Simulation summary

PtSe4 in P21/c, No. 14 by r2SCAN+rVV10 (remark: without LO-TO splitting) → highest Γ-point phonon frequency 261 cm⁻¹
Sr3LaMnCrO8 in Amm2 by r2SCAN+U (remark: without LO-TO splitting) → highest Γ-point phonon frequency 790 cm⁻¹
Ag2HgI4 in I-4 by r2SCAN+rVV10 (remark: without LO-TO splitting) → highest Γ-point phonon frequency 131 cm⁻¹
CsK2Sc(PO4)2 in P-3m1, No. 164 by r2SCAN meta-GGA (remark: without LO-TO splitting) → highest Γ-point phonon frequency 1160 cm⁻¹
BaAu2F8 in I422 by r2SCAN meta-GGA (remark: without LO-TO splitting) → highest Γ-point phonon frequency 583 cm⁻¹
LiMg4Os2H13 in P63/mmc, No. 194 by r2SCAN meta-GGA (remark: without LO-TO splitting) → highest Γ-point phonon frequency 2121 cm⁻¹
K3MoO(SH)S3 in Pmn21, No. 31 by r2SCAN+rVV10 (remark: without LO-TO splitting) → highest Γ-point phonon frequency 2630 cm⁻¹
Ba3Bi2O6 in P-1, No. 2 by r2SCAN meta-GGA (remark: without LO-TO splitting) → highest Γ-point phonon frequency 635 cm⁻¹
SrAsSe2F in P4/nmm, No. 129 by r2SCAN+rVV10 (remark: has imaginary modes; without LO-TO splitting) → highest Γ-point phonon frequency 346 cm⁻¹
Heusler YPd2Pb by r2SCAN meta-GGA (remark: without LO-TO splitting) → highest Γ-point phonon frequency 151 cm⁻¹
Rb2CuAuBr6 in I4/mmm, No. 139 by r2SCAN+rVV10 (remark: without LO-TO splitting) → highest Γ-point phonon frequency 284 cm⁻¹
AgAuF4 in Fddd, No. 70 by r2SCAN meta-GGA (remark: without LO-TO splitting) → highest Γ-point phonon frequency 549 cm⁻¹
alpha-PbO2-type GeO2 by r2SCAN meta-GGA (remark: without LO-TO splitting) → highest Γ-point phonon frequency 820 cm⁻¹ [experimental value: GeO2 (rutile-type, P42/mnm): highest zone-centre phonon 873 cm⁻¹ (300 K, micro-Raman spectroscopy)]
SrCuCrS3 in P21/m, No. 11 by r2SCAN meta-GGA (remark: without LO-TO splitting) → highest Γ-point phonon frequency 320 cm⁻¹
K2HgSnSe4 in I-42m, No. 121 by r2SCAN+rVV10 (remark: without LO-TO splitting) → highest Γ-point phonon frequency 240 cm⁻¹
HoMoO4F in P21/c, No. 14 by r2SCAN meta-GGA (remark: without LO-TO splitting) → highest Γ-point phonon frequency 995 cm⁻¹
ordered Mg0.75Hg0.25 in P63/mmc, No. 194 by r2SCAN meta-GGA (remark: has imaginary modes; without LO-TO splitting) → highest Γ-point phonon frequency 283 cm⁻¹
CeCr2Al20 in Fd-3m by r2SCAN meta-GGA (remark: without LO-TO splitting) → highest Γ-point phonon frequency 421 cm⁻¹
Au2O(SeO3)2 in Pba2, No. 32 by r2SCAN+rVV10 (remark: without LO-TO splitting) → highest Γ-point phonon frequency 804 cm⁻¹
Dy3NTe3 in P21/c, No. 14 by r2SCAN+rVV10 (remark: without LO-TO splitting) → highest Γ-point phonon frequency 572 cm⁻¹
Ni3Mo2O8(SeO3) in P-1, No. 2 by r2SCAN+U (remark: without LO-TO splitting) → highest Γ-point phonon frequency 984 cm⁻¹
Tl2MnBr4Cl2 in I4/mmm, No. 139 by r2SCAN+U+rVV10 (remark: has imaginary modes; without LO-TO splitting) → highest Γ-point phonon frequency 358 cm⁻¹
Ca3Al2P4 in C2/c, No. 15 by r2SCAN meta-GGA (remark: without LO-TO splitting) → highest Γ-point phonon frequency 436 cm⁻¹
AgPdTi2F11 in C2/m, No. 12 by r2SCAN meta-GGA (remark: has imaginary modes; without LO-TO splitting) → highest Γ-point phonon frequency 655 cm⁻¹
Cs2MgCl4 in Pnma, No. 62 by r2SCAN+rVV10 (remark: without LO-TO splitting) → highest Γ-point phonon frequency 398 cm⁻¹
Ba2SrIrO6 in C2/m, No. 12 by r2SCAN meta-GGA (remark: without LO-TO splitting) → highest Γ-point phonon frequency 755 cm⁻¹
D03 Fe3Si by r2SCAN meta-GGA (remark: without LO-TO splitting) → highest Γ-point phonon frequency 347 cm⁻¹
Cd4OF6 in P42/nmc, No. 137 by r2SCAN meta-GGA (remark: without LO-TO splitting) → highest Γ-point phonon frequency 490 cm⁻¹
Nd4Si2O7Se3 in I41/amd, No. 141 by r2SCAN meta-GGA (remark: without LO-TO splitting) → highest Γ-point phonon frequency 1002 cm⁻¹
K2PdO2 in Immm, No. 71 by r2SCAN meta-GGA (remark: without LO-TO splitting) → highest Γ-point phonon frequency 520 cm⁻¹
Cs2BeF4 in Pnma, No. 62 by r2SCAN meta-GGA (remark: without LO-TO splitting) → highest Γ-point phonon frequency 842 cm⁻¹
Ba2AuSb in Fm-3m, No. 225 by r2SCAN+rVV10 (remark: without LO-TO splitting) → highest Γ-point phonon frequency 103 cm⁻¹